In experiments on unstrained GaN (P63mc), the volume is 11.52 Å³/atom (diffraction). Within LDA, zincblende gallium mononitride (F4̄3m, cubic) (-1.2% biaxial strain in the (001) plane) is found to have a cell volume per atom of 11 Å³/atom.
Sr₄LaMn₅O₁₅ (C2/m, monoclinic) was studied in PBE+U, where its cell volume per atom equals 12 Å³/atom.
Within LDA, Ba2ZnSO6 (Fm-3m) is found to have a cell volume per atom of 11 Å³/atom.
Ge₈S₃Se₂Te₃ (C2/m, monoclinic) (at 4.5 GPa) was studied in SevenNet-l3i5 (machine-learned potential), where its cell volume per atom equals 21 Å³/atom.
When TiO2 (P42/mnm) is measured, the volume is 10.39 Å³/atom (diffraction). fluorite TiO2 (Fm-3m) was studied in GFN1-xTB (tight binding), where its cell volume per atom equals 9 Å³/atom.
NaLaHf₂O₆ (Amm2, orthorhombic) was studied in SevenNet-0 (machine-learned potential), where its cell volume per atom equals 14 Å³/atom.
Within r2SCAN, TiAl (titanium monoaluminide) (P4/nmm, tetragonal) (+1% uniaxial strain along [110]) is found to have a cell volume per atom of 16 Å³/atom.
Within PBE, TaVN₂ (P6̄m2, hexagonal) is found to have a cell volume per atom of 10 Å³/atom.